Calculated properties

| Crystal | Space group | Case | Theory | Remark | Result | experimental value |
|---|---|---|---|---|---|---|
| AuInSTe | #160 | same cell size and shape as AuGaSTe | PBE | - | density of states within about 0.2 eV of the Fermi level 0.078 states/eV per atom | - |
| ordered HgTe0.5S0.5 | #123 | same cell size and shape as Pb2TeS | r²SCAN | - | density of states within about 0.2 eV of the Fermi level 0.624 states/eV per atom; mean Fermi velocity 4.667 10⁵ m/s | - |
| B27 TiSi | - | under biaxial strain of -1.2% in the (100) plane | PBE | - | density of states within about 0.2 eV of the Fermi level 0.314 states/eV per atom; energy relative to the unstrained cell 4.402 meV/atom; mean in-plane stress, positive in tension -3.448 GPa | - |
| HfSTe | - | sheet, both in-plane lattice constants changed by +1% | LDA | - | density of states within about 0.2 eV of the Fermi level 0.237 states/eV per atom; energy relative to the unstrained cell 0.737 meV/atom; mean in-plane stress, positive in tension 0.618 N/m | - |
| BiRuO3 | R3c | -3% biaxial strain in the (0001) plane | PBEsol | - | density of states within about 0.2 eV of the Fermi level 0.688 states/eV per atom; energy relative to the unstrained cell 25.05 meV/atom; mean in-plane stress, positive in tension -10.37 GPa | - |
| Mg2Sn3O5 | #160 | - | rSCAN | - | density of states within about 0.2 eV of the Fermi level 0.187 states/eV per atom | - |
| Mo2GaC MAX phase | #194 | under biaxial strain of +0.75% in the (0001) plane | PBEsol | - | density of states within about 0.2 eV of the Fermi level 0.564 states/eV per atom; energy relative to the unstrained cell 0.701 meV/atom; mean in-plane stress, positive in tension 1.446 GPa | - |
| Ni3Te2 | #11 | under biaxial strain of +0.5% in the (001) plane | revPBE | - | density of states within about 0.2 eV of the Fermi level 0.998 states/eV per atom; energy relative to the unstrained cell 0.356 meV/atom; mean in-plane stress, positive in tension 0.633 GPa | - |
| MnCdSn2O6 | R3 | on the lattice of CaCdSn2O6 | PBEsol | doubtful | density of states within about 0.2 eV of the Fermi level 0.045 states/eV per atom; spin polarisation near the Fermi level 80.91 % | - |
| ordered Hf0.5Ti0.5C | #166 | - | vdW-DF-cx | - | density of states within about 0.2 eV of the Fermi level 0.147 states/eV per atom | - |
| ordered Na0.5Li0.5VSe2 | #10 | +1.5% uniaxial strain parallel to [001] | PW91 | - | density of states within about 0.2 eV of the Fermi level 0.939 states/eV per atom; spin polarisation near the Fermi level 99.97 %; largest spin moment on one atom 2.165 μB | - |
| HfVN2 | P-6m2 | +2.4% biaxial strain in the (0001) plane | r²SCAN | - | density of states within about 0.2 eV of the Fermi level 0.583 states/eV per atom; mean Fermi velocity 2.982 10⁵ m/s; energy relative to the unstrained cell 20.39 meV/atom; mean in-plane stress, positive in tension 13.24 GPa | - |
| NiO | - | sheet, both in-plane lattice constants changed by +1% | LDA | - | density of states within about 0.2 eV of the Fermi level 0.950 states/eV per atom; spin polarisation near the Fermi level -41.94 %; largest spin moment on one atom 0.801 μB | - |
| WSi2 | #191 | - | PBE | - | density of states within about 0.2 eV of the Fermi level 0.435 states/eV per atom; mean Fermi velocity 7.833 10⁵ m/s; energy relative to the P6222 structure 610.5 meV/atom | - |
| dhcp Al | - | +0.75% shear, axes [1-100] and [11-20] | PBE | - | density of states within about 0.2 eV of the Fermi level 0.406 states/eV per atom; mean Fermi velocity 13.00 10⁵ m/s; energy relative to the unstrained cell 0.068 meV/atom; shear stress 0.175 GPa | - |
| TiN | Fm-3m | on the lattice of TiC | RPBE | - | density of states within about 0.2 eV of the Fermi level 0.476 states/eV per atom; mean Fermi velocity 6.441 10⁵ m/s | - |
| HfSi2CGe2 | #44 | - | PBEsol | - | density of states within about 0.2 eV of the Fermi level 0.362 states/eV per atom | - |
| δ-TaN | Fm-3m | - | LDA | doubtful | density of states within about 0.2 eV of the Fermi level 0.354 states/eV per atom | - |
| Hf2NbO6 | P-3m1 | +3% biaxial strain in the (0001) plane | PBEsol | doubtful: the average over energy may be far from the value at the Fermi level itself, and can even change the other way | density of states within about 0.2 eV of the Fermi level 0.706 states/eV per atom | - |
| Ta3W2C5 | #71 | - | PBE | - | density of states within about 0.2 eV of the Fermi level 0.394 states/eV per atom | - |
| LaPd2As2 | #123 | - | LDA | - | density of states within about 0.2 eV of the Fermi level 0.383 states/eV per atom | - |
| B20 MnSi | P213 | -0.8% biaxial strain in the (001) plane | PBE | - | density of states within about 0.2 eV of the Fermi level 0.614 states/eV per atom; spin polarisation near the Fermi level -47.27 %; largest spin moment on one atom 1.007 μB | unstrained MnSi (P213): ordered moment = 0.4 μB (for Mn, roughly, in the limit of 0 K) |
| CoPt2NiAl4 | #6 | - | LDA | - | density of states within about 0.2 eV of the Fermi level 0.420 states/eV per atom | - |
| AgInP2C2 | #164 | under an applied pressure of 3 GPa | PBEsol | - | density of states within about 0.2 eV of the Fermi level 0.206 states/eV per atom | - |
| HfTa4C5 | #166 | under biaxial strain of +0.5% in the (0001) plane | PBEsol | - | density of states within about 0.2 eV of the Fermi level 0.270 states/eV per atom; energy relative to the unstrained cell 1.089 meV/atom; mean in-plane stress, positive in tension 3.149 GPa | - |
| Nb2Si3C5 | P3m1 | on the lattice of Ti2Si3C5 | PBE | - | density of states within about 0.2 eV of the Fermi level 0.340 states/eV per atom | - |
| Ru5Co | #187 | - | PBE | - | density of states within about 0.2 eV of the Fermi level 0.889 states/eV per atom; spin polarisation near the Fermi level -2.98 %; largest spin moment on one atom 1.282 μB | - |
| CrMnO4 | Cmmm | at 5 GPa | PBEsol | - | density of states within about 0.2 eV of the Fermi level 0.359 states/eV per atom; spin polarisation near the Fermi level -66.73 %; largest spin moment on one atom 2.372 μB | - |
| rock-salt BP | - | - | GFN1-xTB (tight binding) | - | density of states within about 0.2 eV of the Fermi level 0.385 states/eV per atom; mean Fermi velocity 11.15 10⁵ m/s; energy relative to the zinc blende structure 957.6 meV/atom | - |
| Ge2Si | I4/mmm | - | r²SCAN | doubtful: it relaxed to a cell whose proportions differ from the given one's by over 8% | density of states within about 0.2 eV of the Fermi level 0.432 states/eV per atom; mean Fermi velocity 10.79 10⁵ m/s; energy relative to the Pmn21 structure 611.2 meV/atom | - |
| Ag3Zn3Ge2 | #25 | under biaxial strain of +2.4% in the (001) plane | PBE+D3 | - | density of states within about 0.2 eV of the Fermi level 0.350 states/eV per atom | - |
| HfN | #225 | same cell size and shape as TiN | PBEsol | - | density of states within about 0.2 eV of the Fermi level 0.242 states/eV per atom; mean Fermi velocity 12.93 10⁵ m/s; shear modulus (Hill average) 269.9 GPa; Young's modulus (Hill average) 709.5 GPa; elastic constant C11 1466 GPa; elastic constant C12 222.0 GPa | unstrained HfN (cubic, Fm-3m): shear modulus = 202 GPa; unstrained HfN (rock salt, Fm-3m): Young's modulus = 498 GPa (orientation average from single-crystal elastic constants) |